Sn3Sb [I-42d] was studied in GGA-PBEsol, where its B_0 equals 57 GPa.
Within r²SCAN, Gd2Cu2In [P4/mbm] (remark: without LO-TO splitting) is found to have a highest phonon wavenumber at q = 0 (without LO–TO splitting) of 180 cm⁻¹.
Within GGA-PBEsol, AlB3N3P [Amm2] is found to have a n at 193 nm of 2.550 and an extinction coefficient κ (λ = 193 nm) of 1.494.
Within SevenNet-l3i5 (machine-learned potential), W5Si3 [I4/mcm] (+1.6% biaxial strain in the (110) plane) is found to have a volume per atom of 15 Å³/atom.
Within r²SCAN, anti-CdI2-type tantalum hemicarbide (under +3.38% shear between [1-100] and [0001]) is found to have a ⟨d_NN⟩ of 2.186 angstrom, a shortest Ta–X distance (X in the first shell) of 2.186 angstrom and a d_max from Ta to its first coordination shell of 2.202 angstrom.
Within HISS+SOC, Rh2TaMg [P4/mmm] is found to have a volume per atom of 16 Å³/atom.
Sn5S2Se4Te4 [P3m1] was studied in r2SCAN+rVV10, where its electronic DOS in a window of about ±0.4 eV centered on the Fermi energy equals 0.232 states/eV per atom.
Within LDA, In2Ga3SbN3As3 [P31m] (remark: doubtful: it includes the strain energy of another functional's geometry) is found to have a heat of formation of 0.0 eV atom⁻¹.
2H-zinc sulphide (under +1.2% shear between [1-100] and [11-20]) was studied in HSE, where its theoretical direct gap E_g,dir equals 3.334 eV, its hole eff. mass (directional harmonic avg.) equals 0.441 m_e, its ΔE vs. the undeformed cell equals 0.275 meV atom⁻¹ and its τ equals 0.400 GPa. Experimentally, unstrained ZnS (2H, P63mc) has a band gap of 3.91 eV (2 K, gap at Gamma). Experimentally, unstrained ZnS (P63mc) has a hole mass of 1.4 m_e (along c, top).
In4Ni2Pt [R-3m] (uniaxially strained by +3% along [0001]) was studied in r²SCAN, where its unit-cell edge length a equals 4.101 angstrom, its lattice parameter c equals 27.86 angstrom, its calculated density equals 9.477 g/cm³, its ⟨d_NN⟩ equals 2.635 angstrom, its shortest Pt–X distance (X in the first shell) equals 2.648 angstrom and its d_max from Pt to its first coordination shell equals 2.760 angstrom.
Within HSEsol, yttrium borate [R-3c] is found to have a theoretical bandgap of 6.9 eV.
Within r²SCAN, Mg7Pd3 [Im-3m] is found to have a heat of formation of -0.4 eV atom⁻¹.
Within TASK, C18H10Cl2O2S2 [P-1] (2 GPa) (remark: doubtful) is found to have a hole eff. mass (directional harmonic avg.) of 5.603 m_e.
Ba2Mg4Au2ZnCd [P4mm] was studied in LDA (remark: doubtful: it includes the strain energy of another functional's geometry), where its heat of formation equals -0.4 eV atom⁻¹.
WIr5Pd2 [Fmmm] (on the lattice of WPt5Pd2) was studied in r2SCAN-L, where its electronic DOS in a window of about ±0.2 eV centered on the Fermi energy equals 0.930 states/eV per atom.
Within HSE06+D3, arsenic(III) oxide [R3m] is found to have an average electron effective mass of 0.40 m_e.